Calculated properties

According to PET-MAD-S 1.6 (machine-learned potential), B3Al2P3As2 (No. 44) has a Hill-averaged shear modulus GH of 76.58 GPa and an aggregate Young's modulus Y (VRH) of 186.2 GPa. At the PBE level, ordered KCl0.5Br0.5 (No. 166) shows a cell volume per atom of 35.1 Å³ per atom. According to LDA, ordered Ge0.25Si0.75O2 (No. 71) (-1.5% biaxial strain in the (001) plane) has a theoretical bandgap energy of 4.06 eV. At the PBEsol level, ordered Sn0.75Ge0.25O2 (No. 12) (-1.5% uniaxial strain along [100]) shows an average electron effective mass of 0.15 m_e. At the SCAN level, AlGa2In3P6 (No. 8) shows a theoretical bandgap energy of 1.31 eV. According to r2SCAN, ordered Mg0.75Zn0.25S (No. 221) has a cell volume per atom of 17.2 Å³ per atom. At the PBEsol level, Pd2ZnBi (Fm-3m) (on the lattice of Pd2AgBi) shows a B0 of 110 GPa. At the MACE-MPA-0 (machine-learned potential) level, SnGe2SeTe2 (Imm2) (+3.6% biaxial strain in the (001) plane) shows a cell volume per atom of 29.5 Å³ per atom. According to PBE, CaMnSnO4 (Imma) (+3% uniaxial strain along [100], other dimensions held) has a magnetic moment of 0.71 Bohr magnetons per atom. At the HSE06 level, SnO (No. 31) shows a theoretical minimum vertical band gap of 2.804 eV. In experiments on SnO (P4/nmm), the smallest direct gap is 2.27 eV. According to PBE, an atomically thin sheet of HfS2 (+3% uniaxial strain in its plane, at right angles to a shortest lattice vector) has a lowest zone-centre optic mode frequency (negative when imaginary) of 136.8 cm^-1. At the PBE level, Cu2PbO2 (C2/c) shows a unit-cell parameter a of 8.267 Å, a lattice constant b of 8.443 Å, a lattice parameter c of 6.109 Å, a calculated density of 7.745 g/cm^3, a mean nearest-neighbour distance of 1.960 Å and a β angle of the conventional unit cell of 132.5 degrees. Experiment gives it a = 8.223, b = 8.289, c = 6.015 Å (diffraction, on the paper's own axes).